Simulation summary

crystal & space group & case & theory & remark & result & experimental value \\
\hline
orthorhombic perovskite ZrBaS3 & - & (010) plane strained biaxially by +3% & CHGNet 0.3.0+D3(BJ) (machine-learned potential) & - & volume 25.5 Å³ per atom & - \\
intermetallic CoGaAl & F-43m & - & PBE & - & DOS near E_F (about ±0.2 eV) 0.649 states/eV per atom; ⟨v_F⟩ 5.621 10⁵ m/s; polycrystalline shear modulus in the Voigt-Reuss-Hill approximation 42.52 GPa; Young's modulus (Voigt–Reuss–Hill average) 113.6 GPa; second-order elastic constant C11 169.7 GPa; second-order elastic constant C12 88.48 GPa & - \\
Pb3SnSe2Te2 & Pm & - & LDA & doubtful: it includes the strain energy of another functional's geometry & formation enthalpy -0.37 eV atom⁻¹ & - \\
Ga4InP2Sb3 & R3m & - & PBEsol & - & formation enthalpy -0.15 eV atom⁻¹ & - \\
Li2BeSiO4 & Pc & +0.75% uniaxial strain along [010] & HSE06@PBE & - & theoretical direct gap E_g,dir 8.173 eV & - \\
K6Si2O7 & P21/c & P = 16 GPa & PBE0@PBE & - & theoretical direct gap E_g,dir 7.416 eV & - \\
In2SeS & P3m1 & - & LDA & - & formation enthalpy -0.53 eV atom⁻¹ & - \\
Ag2ScAlO4 (silver scandium aluminum oxide) & P-3m1 & - & revPBE & - & formation enthalpy -1.98 eV atom⁻¹ & - \\
Si5C3Ge2 & R3m & (0001) plane strained biaxially by +0.5% & LDA & - & DOS near E_F (about ±0.2 eV) 0.224 states/eV per atom & - \\
PbSnCl4 (lead tin chloride) & - & two-dimensional crystal, uniaxial Δa/a_0 = +4% at fixed transverse dimensions, with a the shortest lattice vector & HSE06@PBE & doubtful: the step to a band edge, which was taken from another method's bands, may not hold here & valence band maximum below the vacuum level 7.41 eV & - \\
wurtzite SiGe & P63mc & - & PBE & - & bulk elastic modulus 74 GPa & - \\
intermetallic ThBi2 & P4/nmm & P = 1 GPa & PBEsol & - & lowest optical phonon frequency at Γ (imaginary shown as negative) 41.00 cm^-1 & - \\
KCNSe & Pbcm & - & r2SCAN & - & electron effective mass 0.84 m0 & - \\
YBO3 & Pnma & P = 3 GPa & PBEsol & - & theoretical band-gap energy 4.74 eV & - \\
Hg5S4Se & I-4m2 & - & LDA & - & formation enthalpy -0.33 eV atom⁻¹ & - \\
CdZnS2 (cadmium zinc sulfide) & P3m1 & biaxially strained by +2% in the (0001) plane, cell otherwise fixed & WC & - & strain energy per atom 7.183 meV/atom; average in-plane stress (tensile positive) 2.739 GPa & - \\
NaBiZr2O6 (sodium bismuth zirconium oxide) & P4/mmm & - & SevenNet-l3i5 (machine-learned potential) & without LO-TO splitting & ω_max(Γ) 747 cm^-1 & - \\
MgPbF6 (magnesium lead fluoride) & P4/mmm & - & PBE & - & theoretical band-gap energy 0.00 eV & - \\
B3 BeSe & - & -2.4% strain applied along the [111] axis & HSE06 & - & theoretical direct gap E_g,dir 5.394 eV & unstrained BeSe (zincblende, F-43m): smallest direct gap 5.5 eV (direct gap at zone centre) \\
ZnBeSeTe & P3m1 & (0001) plane strained biaxially by -3% & GLLB-SC & - & hole conductivity effective mass (directional harmonic mean) 0.312 m0 & - \\
Ga6N3P2As & P3m1 & - & TPSS & doubtful: it includes the strain energy of another functional's geometry & formation enthalpy -0.17 eV atom⁻¹ & - \\
ZrSi (zirconium silicide) & Fm-3m & - & PBEsol & - & DOS near E_F (about ±0.2 eV) 0.244 states/eV per atom; ⟨v_F⟩ 4.495 10⁵ m/s; polycrystalline shear modulus in the Voigt-Reuss-Hill approximation 48.94 GPa; Young's modulus (Voigt–Reuss–Hill average) 129.6 GPa; second-order elastic constant C11 298.4 GPa; second-order elastic constant C12 35.48 GPa & - \\
α-quartz-type GaAsO4 & P3121 & - & SevenNet-0 (machine-learned potential) & - & volume 14.6 Å³ per atom & volume 13.63 Å³/atom (293 K, diffraction) \\
antiperovskite Ti3InC & Pm-3m & - & AM05 & - & volume 14.8 Å³ per atom & - \\
Ti2CAl & R-3m & P = 2 GPa & PBE & - & DOS near E_F (about ±0.2 eV) 0.367 states/eV per atom; ⟨v_F⟩ 3.794 10⁵ m/s & - \\
FePb2TaO6 (iron lead tantalum oxide) & Fm-3m & biaxially strained by +2% in the (111) plane, cell otherwise fixed & PBEsol & - & average in-plane stress (tensile positive) 7.305 GPa & - \\
Au3InSn4 & P-3m1 & -2.25% biaxial strain in the (11-20) plane & PBEsol & - & volume 23.7 Å³ per atom & - \\
V4CN3 & Cmmm & - & r2SCAN & - & volume 8.8 Å³ per atom & - \\
Si3Sb4 & P63/m & +1.5% uniaxial strain along [1-100] & PET-OMAD-S (machine-learned potential) & - & volume 31.3 Å³ per atom & - \\
ZrPtSi (zirconium platinum silicide) & F-43m & (001) plane strained biaxially by -0.5% & PET-MAD-S 1.6+D3(BJ) (machine-learned potential) & - & volume 18.7 Å³ per atom & unstrained ZrPtSi (Pnma): volume 16.17 Å³/atom (295 K, diffraction) \\
GaInNAs & Pmm2 & - & MACE-MPA-0 (machine-learned potential) & doubtful: it relaxed to a cell whose proportions differ from the given one's by over 8% & polycrystalline shear modulus in the Voigt-Reuss-Hill approximation 21.67 GPa; Young's modulus (Voigt–Reuss–Hill average) 59.32 GPa; Poisson's ratio ν_H in the Hill approximation 0.369; empirically predicted hardness H_V 3.272 GPa; longitudinal wave velocity of the polycrystalline aggregate 4.175 km s⁻¹; isotropic aggregate V_S 1.904 km s⁻¹ & - \\
GaP & R-3m & +3.6% biaxial strain in the (0001) plane & HSE06@PBE & - & theoretical direct gap E_g,dir 1.386 eV & unstrained GaP (zincblende, F-43m): smallest direct gap 2.78 eV (300 K, at zone centre) \\